First-principles data

With r2SCAN+rVV10, we obtain for HgCd2Se2S in Cmc21 a hole mass (along b) of 0.86 m_e, a hole mass (along a) of 1.1 m_e and a hole mass (along c) of 1.3 m_e. With r2SCAN+rVV10, we obtain for Ba3LaYS6 in R-3c a hole mass (in the ab plane) of 2.7 m_e and a hole mass (along c) of 3.6 m_e. Calculations on CuRb4Si2O7 in P-1 with r²SCAN yield a hole mass (along a) of 30 m_e. With r²SCAN, we obtain for Cu2U3Se7 in P63 a hole mass (in the ab plane) of 1.2 m_e and a hole mass (along c) of 0.52 m_e. Calculations on SrGe2P2 in P42mc with r²SCAN yield a hole mass (in the ab plane) of 0.35 m_e and a hole mass (along c) of 0.37 m_e. Calculations on CuCeSe2 in P21/c with r²SCAN yield a hole mass (at 18° from the normal to the ab plane) of 2.4 m_e, a hole mass (at 18° from a) of 10 m_e and a hole mass (along b) of 15 m_e. With r2SCAN+rVV10, we obtain for C16H12Cd3N2O16 in P-1 a hole mass (at 14° from the normal to the bc plane) of 2.9 m_e and a hole mass (at 8° from b) of 4.9 m_e. With r2SCAN+rVV10, we obtain for AlMnCs2S4 in Fddd a hole mass (along c) of 3.4 m_e, a hole mass (along b) of 24 m_e and a hole mass (along a) of 29 m_e. Calculations on CrVO4 in P21 with r2SCAN+U yield a hole mass (at 3° from [101]) of 2.0 m_e, a hole mass (along b) of 4.2 m_e and a hole mass (at 4° from [10−1]) of 4.9 m_e. With r2SCAN+rVV10, we obtain for Sn5(BF4)F9 in P21/c a hole mass (at 5° from the normal to the bc plane) of 10 m_e, a hole mass (at 5° from c) of 25 m_e and a hole mass (along b) of 37 m_e. Calculations on SnNpK2Se4 in P2/m with r2SCAN+rVV10 yield a hole mass (at 8° from a) of 0.37 m_e, a hole mass (along b) of 1.5 m_e and a hole mass (at 8° from the normal to the ab plane) of 3.3 m_e. Experiment gives ZnS (P63mc) a hole mass of 0.49 m_e (in the basal plane, top) and a hole mass of 1.4 m_e (along c, top). Calculations on hexagonal ZnS with r²SCAN yield a hole mass (in the ab plane) of 0.96 m_e and a hole mass (along c) of 1.5 m_e.